Calculated properties

ordered Mg0.5Cd0.5S (space group P3m1, trigonal), same cell size and shape as MgCdSe2 by HSE06@PBE → calculated minimum direct band gap 2.390 eV
ScInSiGeO7 (space group P1, triclinic) by SevenNet-0 (machine-learned potential) → atomic volume 12.7 Å^3/atom
Sr2BN2Br (space group R-3m) by BLYP → calculated electronic band gap 2.38 eV
La2AlNiO6 (space group P4/mmm, tetragonal), +1% equibiaxial strain in (001) by SevenNet-0 (machine-learned potential) → atomic volume 11.5 Å^3/atom
TiGe2O6 (space group C2) by DFT (PBEsol) → lowest ω_opt(Γ) (< 0 if imaginary) 89.26 cm^-1, mean clamped-ion dielectric constant 3.264, isotropically averaged refractive index n(λ → ∞) 1.807
In3Sb (space group Pmm2, orthorhombic), under biaxial strain of -3.6% in the (100) plane, other dimensions fixed by DFT (PBEsol) (remark: doubtful) → N(E) within ~0.2 eV of EF 0.495 states/eV per atom, ⟨vF⟩ 8.312 10⁵ m/s, E_strain 24.66 meV atom⁻¹
ordered Cs0.5K0.5Br (space group R-3m, rhombohedral), at 2 GPa by PET-OMAD-S (machine-learned potential) → incompressibility 23 GPa
SnGe2 (space group Pnnm, orthorhombic) by DFT (PBEsol) (remark: without LO-TO splitting) → ω_max(Γ) 232 cm^-1
CoNi4Cu5 (space group P-6m2, hexagonal), under biaxial strain of -2.25% in the (0001) plane, other dimensions fixed by PET-MAD-S 1.6 (machine-learned potential) → E_strain 17.40 meV atom⁻¹, average in-plane stress (tensile positive) -12.21 GPa
YScInN3 (space group P3m1), -1% uniaxial strain along [0001] by DFT (PBEsol) → average transverse strain 0.216 %
InAlP2 (space group P3m1), +1% biaxial strain in the (11-20) plane by GFN1-xTB (tight binding) → E_strain 1.854 meV atom⁻¹, average in-plane stress (tensile positive) 1.250 GPa
Co2TiRuSi8 (space group Pmm2, orthorhombic) by AM05 (remark: doubtful: it includes the strain energy of another functional's geometry) → E_form -0.45 eV/atom
Cd5S2Se2Te (space group I-4m2, tetragonal), -0.75% equibiaxial strain in (100) by DFT (PBEsol) → atomic volume 27.7 Å^3/atom
Ti3TaNb2C6 (space group P2/m, monoclinic) by DFT (PBEsol) → atomic volume 10.5 Å^3/atom
Y3Ag2AuMg3 (space group Amm2) by DFT (PBEsol) → N(E) within ~0.2 eV of EF 0.963 states/eV per atom
NbMoS2Se2 (space group P3m1, trigonal) by r2SCAN+rVV10 (remark: doubtful: it includes the strain energy of another functional's geometry) → E_form -0.97 eV/atom
cubic SrHfO3 (space group Pm-3m, cubic) by r2SCAN0 → calculated minimum direct band gap 6.811 eV [measured: SrHfO3 (Pnma): band gap = 6.1 eV (film, spectroscopic ellipsometry)]
HfSiO4 (space group I-4m2, tetragonal) by DFT (PBE) → E_form -2.93 eV/atom [measured: HfSiO4 (hafnon (zircon structure), I41/amd): formation enthalpy = -2050.6 kJ/mol, or -3.5422 eV/atom (298 K, drop solution calorimetry)]
TaSi3C2Ge2 (space group P3m1) by DFT-LDA → atomic volume 14.3 Å^3/atom
HgZnSSe (space group P3m1, trigonal), same cell size and shape as CdZnSSe by DFT (PBEsol) → calculated electronic band gap 0.00 eV
In5AlP2As4 (space group Pm, monoclinic) by vdW-DF2 (remark: doubtful: it includes the strain energy of another functional's geometry) → E_form -0.26 eV/atom
BiSbSeTe2, sheet, +1.5% biaxial strain in its plane by DFT (PBEsol) (remark: doubtful) → ionisation energy 5.13 eV
ordered Si0.5Ge0.5 (space group R3m, rhombohedral), +1% equibiaxial strain in (0001) by r2SCAN meta-GGA → E_strain 2.700 meV atom⁻¹, average in-plane stress (tensile positive) 1.990 GPa
AlCl3, sheet, biaxially strained in plane by -2% by HSE06@PBE → calculated electronic band gap 7.06 eV
Ag2AuSn (space group P3m1), +1.5% biaxial strain in the (0001) plane by DFT (PBEsol) → atomic volume 19.0 Å^3/atom
ordered Mg0.5Zn0.5Se (space group P4/mmm, tetragonal), +6.75% shear deformation between [110] and [001] by DFT (PBE) (remark: doubtful) → N(E) within ~0.2 eV of EF 0.138 states/eV per atom
LiRhIn2 (space group Fm-3m) by vdW-DF-cx → calculated electronic band gap 0.00 eV
beta-Mg3As2 (space group P-3m1), +2% biaxial strain in the (10-10) plane, other dimensions held by DFT (PBEsol) → effective mass of electrons 0.07 m_e
SrCaNCl (space group R3m) by DFT (PBEsol) → C33 104.2 GPa, C44 32.64 GPa
BaSrZr2O6 (space group Pmm2, orthorhombic), +1.5% equibiaxial strain in (001) by DFT (PBEsol) (remark: doubtful) → hole effective mass (harmonic mean over directions) 1.278 m_e
ZnSnSeTe (space group R3m, rhombohedral) by DFT (PBE) → density ρ 4.973 g/cm³, mean distance to the closest neighbouring atom 2.683 Å, unit-cell parameter a 4.129 Å
ZrTaCu2 (space group P4mm) by DFT (PBEsol) → unit-cell parameter a 4.454 Å, cell length c 9.483 Å, density ρ 10.57 g/cm³, mean distance to the closest neighbouring atom 2.690 Å, minimum first-shell coordination distance d_min of Cu 2.634 Å, distance from copper to the furthest atom in its first coordination sphere 3.444 Å